Formula & Symmetry & Case & Theory & Remark & Result & measured \\
\hline
alpha-magnesium sulfate & - & -1.5% [010] uniaxial strain & r²SCAN & - & V/N 10.8 Å3/atom & unstrained MgSO4 (Cmcm): volume 11.03 Å³/atom (300 K, diffraction) \\
InNaO & P4/mmm, tetragonal & (001) in-plane biaxial strain of -1% & GGA-PBEsol & - & V/N 16.3 Å3/atom & - \\
sodium arsenide (Na3As) & P6_3/mmc, hexagonal & lattice fixed to that of Na3Sb & r²SCAN & without LO-TO splitting & highest-frequency Γ mode without LO–TO splitting 179 cm-1 & - \\
zinc-blende tantalum carbide & - & at 3 gigapascals & GGA-PBEsol & - & density ρ 11.77 g/cm^3; mean nearest-neighbour distance 2.068 angstrom; shortest interatomic distance involving Ta 2.068 angstrom & TaC (fcc, Fm-3m) at ambient pressure: density 14.48 g/cm³ \\
BaHfTi2O7 & Imma, orthorhombic & - & HSE & - & computed energy band gap 4.07 eV & - \\
Mg2ZnO3 & P-3m1, trigonal & (0001) in-plane biaxial strain of +1% & GGA-PBEsol & - & direction-averaged hole mass m_h (harmonic mean) 1.080 m_e; energy difference ΔE with respect to the unstrained lattice 1.971 meV atom⁻¹; average in-plane stress (σ_xx + σ_yy)/2 (tensile > 0) 3.575 GPa & - \\
GeHfO4 & Cmmm, orthorhombic & -1.6% [001] uniaxial strain & GGA-PBE & - & energy difference ΔE with respect to the unstrained lattice 3.282 meV atom⁻¹; uniaxial tensile stress (negative in compression) -5.715 GPa & - \\
La2ZnTi3O10 & I-4m2, tetragonal & (110) in-plane biaxial strain of +1.6% & GGA-PBE & - & computed energy band gap 2.03 eV & - \\
Na2CoFeO4 & P-3m1, trigonal & - & r²SCAN & - & largest single-site spin moment (m_max) 3.993 μ_B & - \\
CuAu-I ordered InGaAs2 & P-4m2 & - & GGA-PBEsol & without LO-TO splitting & highest-frequency Γ mode without LO–TO splitting 237 cm-1 & - \\
ordered AlP0.25Sb0.75 & Cm, monoclinic & - & GGA-PBEsol & - & E_form -0.17 eV per atom & - \\
Ga4Al2P5As & Cm, monoclinic & (001) in-plane biaxial strain of -2% & GGA-PBEsol & - & direction-averaged hole mass m_h (harmonic mean) 0.313 m_e; energy difference ΔE with respect to the unstrained lattice 8.443 meV atom⁻¹; average in-plane stress (σ_xx + σ_yy)/2 (tensile > 0) -3.269 GPa & - \\
Mg5Cd2O7 & I4/mmm, tetragonal & (001) in-plane biaxial strain of +1.5% & GGA-PBE & - & computed energy band gap 1.29 eV & - \\
alpha-yttrium trialuminide & - & (0001) in-plane biaxial strain of -3.6%, no out-of-plane cell relaxation & PET-OMAD-S (machine-learned potential) & without LO-TO splitting & highest-frequency Γ mode without LO–TO splitting 330 cm-1 & - \\
YSeH & P-6m2, hexagonal & (0001) in-plane biaxial strain of +1% & PBE0@PBE & - & computed energy band gap 2.82 eV & - \\
Ga2Al3Sb2As3 & R3m, rhombohedral & - & PET-MAD-S 1.6 (machine-learned potential) & - & lowest zone-center optical phonon frequency (negative if imaginary) 39.68 cm-1 & - \\